compound, symmetry, case, method, remark, result, experiment
tetragonal ordered In0.8Al0.2P0.6Sb0.4(100) surface, I-4m2, 6.4 Å slab, hybrid DFT (HSE06), -, avg. NN distance rNN 2.590 Å; extent of the slab's atomic coordinates along the surface normal 5.106 Å; shortest interatomic distance d_min 2.541 Å, -
rhombohedral Mo2W2Ta(0001) surface, R-3m, 13.7 Å slab, PBEsol+DMFT, -, max. long-lived d moment (PM state) 0.110 μ_B; largest instantaneous d-shell magnetic moment 1.788 μ_B; quasi-particle mass in units of the bare band mass 1.050, -
Tl2Hg3Se4, C2/c, "S substituting for Se (site 1 of 2), 1 in 16", DD-RSH-CAM, -, theoretical widest gap in the density of states around EF 1.999 eV; theoretical energy separation between the highest filled and lowest empty states 1.999 eV, undoped Tl2Hg3Se4 (C2/c): optical gap = 1.57 eV (at an unstated temperature)
tetragonal Bi2O2Te, I4/mmm, "beryllium on the bismuth site (BeBi), site fraction 1/10", DFT (r2SCAN), -, lattice parameter a 3.908 Å; c lattice constant 13.15 Å; average bond length at the dopant site (4 nearest neighbors) 1.765 Å; change in cell volume per atom -1.294 %, -
cubic RhMgSb, F-43m, "tin on the magnesium site (SnMg), site fraction 1/8", DFT (r2SCAN), -, energy of substitution 0.36 eV, -
orthorhombic FeTlBr3, Pnma, -, r2SCAN+rVV10, -, theoretical bandgap energy 1.11 eV, -
kagome FeGe(10-11) surface, -, 4.8 Å slab, HSE12s, doubtful: it includes the strain energy of another functional's geometry, surface energy γ 1.28 J/m², -
chalcopyrite ZnGeAs2, I-42d, "tin on the germanium site (SnGe), site fraction 1/8", HISS, -, theoretical widest gap in the density of states around EF 1.430 eV; theoretical energy separation between the highest filled and lowest empty states 1.430 eV, undoped ZnGeAs2 (I-42d): band gap = 1.15 eV
monoclinic NiPd2VGe2(001) surface, P2_1/m, 7.2 Å slab, PBEsol+SOC, -, magnetization M 0.29 μ_B/atom, -
trigonal BiMnCsCl6(11-20) surface, P312, 3.4 Å slab, AM05, -, ionization potential 5.50 eV, -
In2Sb2Se3Te3, P1, "S substituting for Te (site 3 of 3), 1 in 9", OFR2, "doubtful: the cells may differ in a second way, such as a distortion that only some of them made, so their differences needn't come from the stated change", density of states N(E) averaged over approximately EF ± 0.4 eV 0.154 states/eV per atom, -
BaAg2Ge2, I4/mmm, -, DFT (r2SCAN), -, formation energy from the elements -0.36 eV per atom, -
tetragonal Zn2MgSSe2, I-4m2, "neutral selenium-site vacancy (VSe), 54-atom cell, chemical potentials of the pure elements", hybrid DFT (HSE06), -, ΔEf 4.10 eV, -
tetragonal Ga2Co5Mn, I4/mmm, -, DFT (PBEsol), -, magnetization M 1.12 μ_B/atom, -
CdZn3STe3, Pmm2, -, DFT (PBEsol), -, directionally averaged hole effective mass (harmonic mean) 0.190 mₑ, -
SnTiZr, -, "(001) film, thickness ≈ 8 Å, indices referred to the ordered cell, Si substituted for the outermost Sn", DFT (PBEsol), -, workfunction 3.58 eV, -
tetragonal Nb7BaO9, P4/mmm, "zirconium on the niobium site (ZrNb) (site 3 of 3), site fraction 1/14", HSE12s, -, density of states N(E) averaged over approximately EF ± 0.4 eV 0.152 states/eV per atom, -
HfNi6Si4, P-6m2, "neutral Ni vacancy (12-fold site), 33-atom cell", DFT (r2SCAN), "doubtful: the average over energy may be far from the value at the Fermi level itself, and can even change the other way", density of states N(E) averaged over approximately EF ± 0.4 eV 0.451 states/eV per atom, -
Mg8In, I4/mmm, "neutral Mg vacancy (next to 1 In and 11 Mg), 27-atom cell, Mg-rich", DFT (PBEsol), -, ΔEf 0.94 eV, -
Si3C, Cmcm, "(001) surface, 6.6 Å film", DFT (PBEsol), -, workfunction 4.87 eV, -
B3 BeTe, -, -, r2SCAN+rVV10, -, average volume per atom 22.5 Å³/atom, -
Ga6Te5Se, -, "Sn substituting for Ga (site 2 of 6) in a sheet, 1 in 18", r2SCAN+D3(BJ)-ATM, -, theoretical widest gap in the density of states around EF 0.910 eV; theoretical energy separation between the highest filled and lowest empty states 0.000 eV, -
orthorhombic Pd4BaB, Pnma, -, r2SCAN+SOC, -, density of states N(E) averaged over approximately EF ± 0.4 eV 0.280 states/eV per atom, -
hexagonal In3CuPt2La3, P-62m, -, SevenNet-l3i5 (machine-learned potential), -, Hill shear modulus 18.58 GPa; VRH Young's modulus 51.63 GPa; elastic tensor component C11 104.0 GPa; elastic tensor component C12 66.43 GPa; elastic tensor component C13 68.13 GPa; elastic tensor component C33 89.56 GPa, -